Computed values

With PBE+D3(BJ), we obtain for MgSn<sub>5</sub>O<sub>6</sub> [P4mm, No. 99] (+1.6% (001) biaxial strain, out-of-plane dimension fixed) an electron band mass of 0.36 m_0. Calculations on Pb2SnTiO6 [Pmm2] (-0.8% biaxial strain in the (001) plane) with LDA yield an electron band mass of 0.76 m_0. Calculations on WMo3S8 [Imm2] (+1.5% uniaxial strain along [100], other dimensions held) with PBE+D3(BJ) (remark: doubtful) yield an electron band mass of 0.62 m_0. With PBEsol, we obtain for Ba<sub>2</sub>LaVO<sub>6</sub> [C2/m, No. 12] (remark: doubtful) an electron band mass of 0.97 m_0. Calculations on Ga<sub>2</sub>Al<sub>2</sub>AsP<sub>3</sub> [Fmm2, No. 42] (uniaxial strain ε = -1% along [010]) with PBE (remark: doubtful) yield an electron band mass of 0.36 m_0. Calculations on Li<sub>3</sub>GaAs<sub>2</sub>Mo<sub>2</sub>O<sub>14</sub> [P-1, No. 2] with r2SCAN (remark: doubtful) yield an electron band mass of 2.92 m_0. Calculations on Au<sub>8</sub>O<sub>3</sub>S [P-42m, No. 111] (+1.6% (001) biaxial strain, out-of-plane dimension fixed) with PBEsol yield an electron band mass of 0.58 m_0. Calculations on Sc<sub>4</sub>InB<sub>2</sub>N<sub>7</sub> [Cm, No. 8] (ε<sub>biax</sub> = +0.5% in the (001) plane) with PBE yield an electron band mass of 0.69 m_0. With rev-vdW-DF2, we obtain for GeBi2SeTe3 [R3m] (remark: doubtful) an electron band mass of 0.17 m_0. Calculations on a two-dimensional crystal of LaLuGeI<sub>2</sub> (+1.2% equibiaxial in-plane strain) with PBE yield an electron band mass of 0.23 m_0. Calculations on B1 calcium sulfide with GLLB-SC yield an electron band mass of 0.45 m_0. Calculations on BaSrTi2O6 [P4/mmm] with GLLB-SC yield an electron band mass of 0.76 m_0. Calculations on ordered In<sub>0.5</sub>Ga<sub>0.5</sub>P [P3m1, No. 156] (ε<sub>biax</sub> = +3% in the (0001) plane) with PBE yield an electron band mass of 0.16 m_0. When In0.5Ga0.5P (alloy, F-43m) is measured, the electron mass is 0.092 m_e (film, optically detected cyclotron resonance). With LDA, we obtain for CsRbPbCl<sub>6</sub> [F-43m, No. 216] an electron band mass of 0.29 m_0. With PBE+D3(BJ), we obtain for WMoSSe<sub>3</sub> [Cm, No. 8] (ε<sub>biax</sub> = -1.6% in the (100) plane) (remark: doubtful) an electron band mass of 0.47 m_0. Calculations on HfSi<sub>2</sub>C<sub>3</sub> [P3m1, No. 156] with PBE yield an electron band mass of 0.78 m_0.